DFT results

[WC] (001) Ruddlesden-Popper strontium orthotitanate surface (I4/mmm), 18.8 Å thick: EA = 1.61 eV
[DFT-PBEsol] (112̄0) ordered Sc₀.₅In₀.₅N surface (R3̄m), 9.8 Å thick: E_surf = 2.15 J m-2
[MACE-MPA-0+D3(BJ) (machine-learned potential)] InS (indium monosulfide) (P6₃/mmc): cell volume per atom = 27.1 Å³/atom; vs measured: InS (Pnnm): volume = 23.29 Å³/atom (diffraction)
[RPBE+D3] CuO (copper(II) oxide), (101) surface slab, approximately 10 Å thick: workfunction = 5.25 eV
[DFT-PBEsol] ordered CuIn₀.₅Al₀.₅O₂ (C2/m) (remark: without LO-TO splitting): highest Γ-point phonon frequency = 709 cm^-1
[DFT-PBEsol] YScGaAlN4 (P2/m): electron effective mass = 0.14 m₀
[HSE06@PBE] Ga₆AsP₄N (P1): calculated band gap = 0.76 eV
[DFT-PBEsol] (110) rocksalt lead(II) telluride surface, 4.6 Å thick: nearest-neighbor distance averaged over all atoms = 3.006 angstrom, vertical distance between the film's topmost and bottommost nuclei = 2.381 angstrom, minimum atomic pair distance r_min = 3.006 angstrom